Simulation summary

According to r2SCAN+rVV10, the (010) surface plane of modderite (CoAs) (3.5 Å film) (remark: doubtful: it includes the strain energy of another functional's geometry) has a γ_surf of 0.98 J m⁻².
According to DFT (PBE), a neutral O monovacancy (V_O) (next to 3 Sc) in ZnSc2O4 (space group R3m, #160) (28-atom cell, from the pure elements) has a defect formation energy of 5.97 eV.
According to PET-OMat-S (machine-learned potential), PtPdTe2 (space group Pm, #6) has a G_Hill of 16.77 GPa and a Young's modulus (Voigt–Reuss–Hill average) of 47.10 GPa.
According to DFT (PBE), neutral antisite Ga on the P sublattice (Ga_P) in Ga4N2PAs (space group P3m1, #156) (32-atom cell, from the pure elements) has a defect formation energy of 1.72 eV.
According to DFT (PBEsol), the (010) surface of PtPdGe2 (space group Pmc21) (6.1 Å film) has a workfunction of 4.83 eV.
At the TPSS level, a neutral native Ru interstitial (Ru_i) in RuNiCo2Si8 (space group Fmmm, #69) (24-atom cell) shows a near-Fermi-level density of states (DOS, window half-width ≈ 0.4 eV) of 0.335 states/eV per atom.
According to HSE06@PBE, the (11-20) surface plane of Sr2KAsI2 (space group P-6m2, #187) (4.5 Å film) has a valence band maximum below the vacuum level of 3.92 eV.
At the DFT (PBEsol) level, KLiHfN2 (space group P-4m2) shows a V/N of 17.0 Å³ per atom.
According to PBE+D3, a neutral Br monovacancy (V_Br) in Li2BrI (space group P3m1, #156) (36-atom cell) has a calculated largest spacing between adjacent energy levels near the Fermi level of 2.506 eV and a calculated energy gap between occupied and unoccupied states of 0.686 eV.
At the WC level, tetragonal MoBaO4 (remark: doubtful: it includes the strain energy of another functional's geometry) shows an E_f of -2.58 eV per atom. When it is measured, the formation enthalpy is -373.8 kcal/mol, or -2.702 eV/atom (298 K).
According to HSE03, the (110) surface plane of AlN (space group F-43m, #216) (4.7 Å film) has a calculated direct band gap of 3.053 eV. Experiment gives AlN (F-43m) a smallest direct gap of 5.93 eV (film, spectroscopic ellipsometry).
At the DFT (r2SCAN) level, the (110) surface of chalcopyrite CdSnP2 (space group I-42d) (8.3 Å film) shows an average nearest-neighbor distance of 2.499 Å, a film thickness measured between the outermost atomic centers of 7.059 Å and a separation of the closest pair of atoms of 2.416 Å.
At the r2SCAN+D3(BJ)-ATM level, a freestanding sheet of HAlS2 shows a valence band maximum below the vacuum level of 5.63 eV.
According to HSEsol, a freestanding sheet of CdGeBr4Cl2 has a calculated E_g of 2.98 eV.
According to DFT (PBE), a neutral Na monovacancy (V_Na) (site 1 of 4) in Na6Cl5I (space group Cmmm, #65) (24-atom cell, from the pure elements) (remark: doubtful: it includes the strain energy of another functional's geometry) has a defect formation energy of 3.81 eV.
According to PET-MAD-S 1.6 (machine-learned potential), Ga incorporated on the Si sublattice (Ga_Si) (4-fold site) in Si2CGe (space group P3m1, #156) (1 in 18) has a substitution energy E_sub of 0.12 eV.
According to DFT (r2SCAN), Sn3S2Se4 (space group Cm, #8) has a calculated E_g of 0.84 eV.
At the DFT (PBE) level, LiSbTe2 (space group P-3m1) shows a lowest zone-center optical phonon frequency (negative if imaginary) of 69.00 cm^-1.
According to revPBE, a slab cut parallel to the (0001) plane of Ga13C2 (about 12 Å thick) has a conduction band minimum below the vacuum level of 3.42 eV.
At the DFT (PBEsol) level, a neutral F monovacancy (V_F) (site 2 of 2) in MnLi2F6 (space group P42/mnm, #136) (36-atom cell) shows a total magnetic moment per cell of 13 μ_B.
At the r2SCAN+D3(BJ) level, BiRbO2 (space group C2/c, #15) shows a V/N of 20.7 Å³ per atom.
According to PET-OMat-S (machine-learned potential), Zr incorporated on the Ti sublattice (Zr_Ti) in NbTiO4 (space group Pmma, #51) (1 in 4) has a substitution energy E_sub of -0.62 eV.
At the DFT (PBE) level, Cd5STe4 (space group Cm, #8) (remark: doubtful: it relaxed to a cell whose proportions differ from the given one's by over 8%) shows a V/N of 33.8 Å³ per atom.
According to PBE+D3(BJ), Cl substituting for Te in Sb2Se2Te (space group R3m) (under +3% of biaxial strain in the (0001) plane, 1 in 7) has a lattice parameter a of 4.230 Å, a length of lattice vector c of 27.85 Å, an average distance from the dopant site to its 3 nearest neighbors of 2.945 Å and a volumetric strain based on volume per atom of -0.101 %.